Calculated properties

| Crystal | Space group | Case | measured | Functional | Remark | Result |
|---|---|---|---|---|---|---|
| ordered GaP0.5Sb0.5 | No. 26 | - | - | PBE | - | formation energy from the elements -0.24 eV atom⁻¹ |
| yttrium monoaluminate | No. 167 | - | YAlO3 (P63/mmc): volume 12.34 Å³/atom (diffraction) | PBE | - | cell volume per atom 10.4 Å^3/atom |
| ordered In0.25Ga0.75P | No. 160 | neutral gallium-site vacancy (V_Ga) (site 3 of 3), 32-atom cell | - | SCAN | - | theoretical largest gap near EF 1.289 eV; theoretical HOMO-LUMO energy gap ΔEHL 0.000 eV |
| ordered MoS1.5Te0.5 | No. 156 | bismuth replacing tellurium (Bi_Te), 1 in 4 | - | r2SCAN+D3(BJ) | - | substitution energy E_sub 1.30 eV |
| BaAg2TiSe4 | No. 23 | - | - | PET-MAD-S 1.6 (machine-learned potential) | - | formation energy from the elements -1.15 eV atom⁻¹ |
| theta-aluminium oxide | No. 12 | neutral oxygen self-interstitial (O_i), 30-atom cell | - | r²SCAN | - | maximum host-atom displacement 0.339 angstrom |
| Ta3SiGe5 | C2 | - | - | r²SCAN | doubtful: it includes the strain energy of another functional's geometry | alloy formation enthalpy from the P6222 parent compounds TaSi2 and TaGe2 12.64 meV atom⁻¹ |
| ordered Sc0.5In0.5N(001) slab | No. 141 | 4.5 Å film | - | PBEsol | - | ionisation energy 3.84 eV |
| Mg4GeSiO8 | Ima2 | neutral O vacancy (site 5 of 6), 28-atom cell | - | r²SCAN | - | theoretical largest gap near EF 2.512 eV; theoretical HOMO-LUMO energy gap ΔEHL 1.101 eV |
| ordered ZnSn0.5Si0.25Ge0.25N2 | No. 1 | - | - | PBEsol | - | cell volume per atom 12.0 Å^3/atom |
| GeSiN2O(100) slab | No. 4 | 19.2 Å film | - | PBE0@PBE | - | theoretical direct band gap 5.336 eV |
| YCN | C2/m | (010) surface, 5.6 Å film | - | r²SCAN | - | theoretical band gap 0.45 eV |
| ordered Ge0.25Si0.75(001) slab | No. 10 | 20.1 Å film, hydrogen-capped | - | PBE0@PBE | - | theoretical direct band gap 1.827 eV |
| Ni6CuAl | No. 123 | - | - | PBEsol | - | unit-cell parameter a 3.502 angstrom; unit-cell parameter c 7.013 angstrom |
| wurtzite aluminium arsenide(10-10) slab | No. 186 | 13.9 Å film | AlAs (F-43m): ionisation energy 6 eV | HSE06@PBE | - | ionisation energy 5.74 eV |
| ZnAl2 | No. 164 | neutral zinc-site vacancy (V_Zn), 24-atom cell, Zn-rich | - | PET-MAD-S 1.6 (machine-learned potential) | - | E_form 0.44 eV |